AgGaTe2 (space group I-42d) by r2SCAN -> mean atomic volume 30.6 Å³ per atom [expt.: volume 29.51 Å³/atom (diffraction)]
Cu2Se4SnSr (space group I-42m), P = 6 GPa by MS1 -> mean atomic volume 22.3 Å³ per atom